Computed values

Calculations on Pd₂MnSn in Fm-3m, cubic with r2SCAN yield a formation energy of -0.5 eV/atom. Calculations on Cu₄TiS₄ in R3m, rhombohedral with PBE yield a computed direct gap Eg^dir of 0.58 eV. With r2SCAN+rVV10, we obtain for Zr₃Te₄ in R-3m, rhombohedral a net spin moment of 0.0 μ_B/atom. Calculations on titanium orthosilicate (TiSiO₄) in P6₄22, hexagonal with PBE yield a mass per unit volume of 2.27 g/cm3, a ΔE vs. competing phases of 30 meV per atom and a cohesive energy Ec of 6.61 eV/atom. With r2SCAN, we obtain for RbBiMgPdO6 in P312 a formation energy of -1.4 eV/atom. With r2SCAN, we obtain for Tl₂CuBeF₆ in P-1, triclinic an average volume per atom of 16 Å3/atom. Calculations on MnSnO₄ in P-42₁m, tetragonal with derived from a Pourbaix diagram (r2SCAN+U, with tabulated energies of ions and oxides) yield a max. ΔG_pbx per Mn atom (pH 0, 1.23 to 1.8 V) of 0.98 eV. Calculations on AgAu3O4 in P-1 with HSE06 yield a computed direct gap Eg^dir of 1.72 eV. With r2SCAN+rVV10, we obtain for CaICl in P21/c a mass per unit volume of 3.17 g/cm3, a ΔE vs. competing phases of 29 meV per atom and a cohesive energy Ec of 3.96 eV/atom. Calculations on Rb₂Ga₄O₇ in P-1, triclinic with r2SCAN yield a mass per unit volume of 4.46 g/cm3, a ΔE vs. competing phases of 30 meV per atom and a cohesive energy Ec of 4.49 eV/atom. With r2SCAN, we obtain for Be₄Cr₃O₁₃ in P-4, tetragonal an average volume per atom of 16 Å3/atom. Calculations on TlCrCl3 in Cc with r2SCAN+U yield a site magnetic moment (max.) of 3.44 Bohr magnetons, a μ_0M_s of 0.00 T and a FM stabilisation energy against the most favourable competing order of -13 meV per magnetic atom. Calculations on Fe(OH)3 in P63 with r2SCAN yield a mass per unit volume of 3.39 g/cm3, a ΔE vs. competing phases of 34 meV per atom and a cohesive energy Ec of 4.13 eV/atom. Experiment gives Fe(OH)3 (phase not stated) a density of 3.12 g/cm³ and a cohesive energy of 2639.8 kJ/mol (298.15 K, atomisation enthalpy at 298 K). Calculations on Be3Sc2F12 in Pbcn with PBE0 yield a computed direct gap Eg^dir of 10.24 eV, a mass per unit volume of 2.31 g/cm3 and a ΔE vs. competing phases of 3 meV per atom. Calculations on LiPdSn₄ in I4/mcm, tetragonal with r2SCAN yield a net spin moment of 0.0 μ_B/atom. With B3LYP, we obtain for cesium trifluoride (CsF₃) in Pnnm, orthorhombic a computed energy band gap of 4.8 eV. With r2SCAN+U, we obtain for MnF4 in P-1 a formation energy of -2.4 eV/atom. In experiments on MnF4 (phase not stated), the formation enthalpy is -1108 kJ/mol (298 K). With r2SCAN, we obtain for SrPbO₂ in C2/c, monoclinic a mass per unit volume of 7.62 g/cm3, a ΔE vs. competing phases of 26 meV per atom and a cohesive energy Ec of 4.66 eV/atom. With r2SCAN, we obtain for BaGd₂PtO₅ in P4/mbm, tetragonal a computed direct gap Eg^dir of 3.03 eV. With HSEsol, we obtain for Rb₂GeSe₃ in C2/m, monoclinic an average volume per atom of 34 Å3/atom. As measured, Rb2GeSe3 (C2/m) has a volume of 33.99 Å³/atom (diffraction). Calculations on BaRh₂PbBi in I4mm, tetragonal with r2SCAN yield a mass per unit volume of 9.61 g/cm3, a cohesive energy Ec of 4.05 eV/atom and a D(EF) of 0.61 per eV per atom. With PBE, we obtain for LiCaBi in F-43m, cubic a net spin moment of 0.0 μ_B/atom. With PBE, we obtain for spinel ZnCr2S4 in Fd-3m a computed direct gap Eg^dir of 0.94 eV. With r2SCAN+rVV10, we obtain for Lu₃InSe₆ in P2₁/m, monoclinic a formation energy of -1.7 eV/atom. With r2SCAN+rVV10, we obtain for Na₃Ge₂Br₇ in C2/m, monoclinic a formation energy of -1.1 eV/atom. Calculations on Li₂LaBiI₆ in P2₁/m, monoclinic with r2SCAN yield a computed direct gap Eg^dir of 1.33 eV. Calculations on Mn(OH)Cl in P6₃mc, hexagonal with r2SCAN+U+rVV10 yield a mass per unit volume of 3.33 g/cm3 and a ΔE vs. competing phases of 6 meV per atom. Calculations on Li₅BiI₂ in P3m1, trigonal with r2SCAN+rVV10 yield a mass per unit volume of 3.99 g/cm3 and a cohesive energy Ec of 2.63 eV/atom. Calculations on HgIn₂SeS₃ in R-3m, rhombohedral with r2SCAN+rVV10 yield a formation energy of -0.6 eV/atom. With r2SCAN+rVV10, we obtain for RbAcGeSe₄ in P2₁, monoclinic a computed energy band gap of 2.0 eV. Calculations on NbMoSi₂N₅ in R3m, rhombohedral with r2SCAN yield a formation energy of -1.1 eV/atom. With vdW-DF-cx, we obtain for TlRhSnBr₆ in P1, triclinic an average volume per atom of 29 Å3/atom.